Formula & Symmetry & Case & experiment & Method & Remark & Volume [Å³/atom] \\
\hline
ordered InSe0.5S0.5 & P2/m & - & - & DFT-r2SCAN & doubtful: it relaxed to a cell whose proportions differ from the given one's by over 8% & 26.3 \\
Ag5PdAl & P1 & at p = 4 GPa & - & DFT-r2SCAN & - & 16.0 \\
TlAlPo2 & I4/mcm & - & - & rSCAN & - & 34.1 \\
Ni5AgCu4Bi2 & Cm & - & - & DFT-HSE06 & - & 13.8 \\
Mo2As3 & C2/m & (001) plane strained biaxially by +1.6% & - & PET-MAD-S 1.6 (machine-learned potential) & - & 18.2 \\
Ba2Sc2O5 & P4/mmm & at p = 20 GPa & - & TM & - & 13.7 \\
AlIn & Amm2 & - & - & DFT-PBEsol & - & 21.3 \\
Eu3HgSTe3 & R3m & +2% biaxial strain in the (11-20) plane & - & DFT-r2SCAN & - & 32.0 \\
Be3ZnS3Te & Pm & - & - & DFT-PBEsol & - & 17.4 \\
ordered Hg0.75Zn0.25S0.5Te0.5 & P3m1 & (0001) plane strained biaxially by +1.2% & - & Stillinger-Weber (force field) & - & 28.1 \\
TaTcIrAl & F-43m & - & - & LAK & - & 15.3 \\
Sr2LaSnO & P4/mmm & - & - & PBEsol+U & - & 25.7 \\
Al3B5N8 & P-6m2 & at p = 2 GPa & - & r2SCAN+D3(BJ) & - & 10.8 \\
Ba2SnIn & Cm & -3% uniaxial strain along [100] & - & PET-MAD-S 1.6 (machine-learned potential) & - & 45.3 \\
MnRu2Zn & Fm-3m & - & - & MACE-MPA-0 (machine-learned potential) & not the ground state & 13.5 \\
TiCoCuNi & F-43m & - & - & revTPSS & - & 11.7 \\
NbW3Mo & Fmm2 & - & - & DFT-r2SCAN & - & 16.2 \\
PtCu & P2_13 & - & - & r2SCAN+rVV10 & - & 13.6 \\
CrWPt6 & P-6m2 & - & - & MACE-MPA-0 (machine-learned potential) & - & 15.2 \\
K2TaCl6 (potassium hexachlorotantalate(IV)) & Fm-3m & (110) plane strained biaxially by +1% & unstrained K2TaCl6 (Fm-3m): volume = 27.72 Å³/atom (293 K, diffraction) & DFT-PBEsol & - & 26.1 \\
cadmium silicon phosphide chalcopyrite & - & (001) plane strained biaxially by +0.75% & - & MACE-MPA-0 (machine-learned potential) & - & 22.0 \\
Ba2CoCuN & P4/mmm & - & - & DFT-PBEsol & - & 22.0 \\
Cd3BN3 & P4/mmm & - & - & DFT (LDA) & - & 12.7 \\
Lu2Pd5B4 & Fmmm & - & - & DFT-PBEsol & - & 13.1 \\